DFT results

Calculations on TlAgSe (space group P4/mmm) (under 15 GPa) with PW91 yield a mean atomic volume of 24 Å^3/atom. Experiment gives TlAgSe (Pnma) at ambient pressure a volume of 25.11 Å³/atom (diffraction).

With GGA-PBE, we obtain for Fe$_{2}$Co$_{3}$Ag$_{3}$ (space group P4mm) (+1.5% axial strain along [001] at fixed cross-section) an electronic density of states near the Fermi level (within about 0.2 eV) of 0.784 states/eV per atom and a largest local magnetic moment (spin contribution) of 2.881 μ_B.

With MACE-MPA-0 (machine-learned potential), we obtain for MgZn$_{4}$CdO$_{6}$ (space group C2) a formation enthalpy of -1.7 eV/atom.

Calculations on CoPtCu$_{6}$ (space group P$\bar{6}$m2) with PET-OMat-S (machine-learned potential) yield a mean atomic volume of 12 Å^3/atom.

Calculations on Sb2O3 (space group P-421c) with GGA-PBEsol (remark: doubtful) yield an average nearest-neighbor distance ⟨d$_{NN}$⟩ of 2.023 Å, an a of 7.506 Å and a Sb-site bond length averaged over the 5 nearest neighbours of 2.239 Å.

With PET-MAD-S 1.6 (machine-learned potential), we obtain for AgCuIn$_{2}$Se$_{2}$S$_{2}$ (space group P$\bar{4}$) ((100)-plane biaxial strain: -1.6%) an energy relative to the unstrained structure of 1.648 meV per atom and a direction-averaged in-plane stress σ$_{ip}$ (positive for tension) of -0.725 GPa.

Calculations on cubic SrTiO$_{3}$ with RPBE yield a calculated direct gap E$_{g}$,dir of 2.178 eV. Measurements on SrTiO3 (Pm-3m) find a smallest direct gap of 3.75 eV (cubic perovskite, Γ-Γ).

With rigid-ion Morse (force field), we obtain for Sr3Ni2O5 (space group Immm) (-2.4% biaxial strain in the (100) plane) (remark: doubtful: it relaxed to a cell whose proportions differ from the given one's by over 8%) an energy relative to the unstrained structure of 16.29 meV per atom and a direction-averaged in-plane stress σ$_{ip}$ (positive for tension) of -7.817 GPa.